First-principles data

Q: What does PBEsol give for cubic ScNi5 (F-43m) (under biaxial strain of +0.8% in the (111) plane)?
A: The softest optical mode frequency at q = 0 (negative if unstable) is 97.65 cm^-1.

Task: estimate the LDA (VWN) result for hexagonal MnPd5 (P-62m) (remark: not the ground state).
Answer: magnetic moment per atom 0.81 μ_B/atom

Task: estimate the r2SCAN result for hexagonal LiVTe2 (P63/mmc).
Answer: calculated band-gap energy 0.30 eV

Task: estimate the HSE06 result for tetragonal VRu2Zn (P4/mmm) (ε_[110] = -0.5%, uniaxial).
Answer: electronic DOS in a window of about ±0.2 eV centered on the Fermi energy 0.469 states/eV per atom, Fermi-surface average of v_F 4.722 10⁵ m/s, strain energy E_s 0.310 meV per atom and σ_uniaxial (tensile > 0) -1.591 GPa

Task: estimate the PBEsol result for monoclinic Hf2SnBiSb2 (Cm).
Answer: electronic DOS in a window of about ±0.4 eV centered on the Fermi energy 0.381 states/eV per atom, modulus of rigidity (Hill average) 45.49 GPa, isotropic Young's modulus in the Voigt–Reuss–Hill (VRH) scheme 117.3 GPa, highest Γ-point phonon frequency of the simulation cell 206.3 cm^-1, mixing energy relative to Hf2SnSb3 and Hf2SnBi3 in the P-4m2 structure 16.13 meV per atom and Poisson's ratio ν_H in the Hill approximation 0.290

Task: estimate the HSE06 result for trigonal BaZnSbH (P3m1).
Answer: electron band mass 0.17 m0

Task: estimate the SevenNet-l3i5 (machine-learned potential) result for PdNiIn (P4/nmm).
Answer: softest optical mode frequency at q = 0 (negative if unstable) 45.49 cm^-1

Task: estimate the r2SCAN result for Zr6Cr3IrPt2 (Cmmm).
Answer: electronic DOS in a window of about ±0.4 eV centered on the Fermi energy 0.706 states/eV per atom, spin polarization near E_F -39.98 %, highest Γ-point phonon frequency of the simulation cell 224.3 cm^-1, highest spin moment of any atom 1.861 μB and mixing energy relative to Zr2CrPt and Zr2CrIr in the P4/mmm structure -1.542 meV per atom

Q: What does optPBE-vdW give for monoclinic ordered Cs0.25Rb0.75Br2 (Cm)?
A: The cell volume per atom is 43.0 Å³/atom.

Q: What does r2SCAN give for rhombohedral CsBrF2 (R-3m)?
A: The electron band mass is 1.27 m0.

Q: What does r2SCAN give for Heusler TiCo2Sn?
A: The ρ_calc is 8.504 g/cc, the average nearest-neighbor distance ⟨d_NN⟩ is 2.623 Å, the unit cell dimension a is 6.057 Å and the average of the 8 shortest interatomic distances from the Ti site is 2.623 Å.
When it is measured, the density is 8.49 g/cm³ (AlCu2Mn type, X-ray density) and a = 6.073 Å (L2_1).

Task: estimate the r²SCAN+rVV10 result for trigonal NbSnSSe3 (P3m1).
Answer: cell volume per atom 23.6 Å³/atom

Task: estimate the PET-OMat-S (machine-learned potential) result for rhombohedral Mg2Pb3S5 (R-3m).
Answer: enthalpy of formation -0.84 eV atom⁻¹

Q: What does MACE-MPA-0 (machine-learned potential) give for monoclinic SnGe2SeTeS (Cm)?
A: The highest Γ-point phonon frequency of the simulation cell is 232.3 cm^-1.

Task: estimate the r²SCAN+D4 result for orthorhombic SeOF2 (Pca21).
Answer: cell volume per atom 15.8 Å³/atom
As measured, it has a volume of 16.44 Å³/atom (diffraction).

Task: estimate the rVV10 result for monoclinic ordered MoTe0.25S0.25Se1.5 (Cm).
Answer: m_h* (harmonic average over directions) 1.004 m0, modulus of rigidity (Hill average) 30.47 GPa, isotropic Young's modulus in the Voigt–Reuss–Hill (VRH) scheme 75.71 GPa, highest Γ-point phonon frequency of the simulation cell 381.0 cm^-1, mixing energy relative to Mo2SSe3 and Mo2TeSe3 in the C2/m structure 2.043 meV per atom and Poisson's ratio ν_H in the Hill approximation 0.242